C4H12Cl4N2Pt (Cmce): calculated and measured properties

### Volume
| source | value | notes |
|---|---|---|
| r2SCAN+rVV10 | 11.28 Å³/atom | calculated |
| experiment | 11.59 Å³/atom | 173 K, diffraction |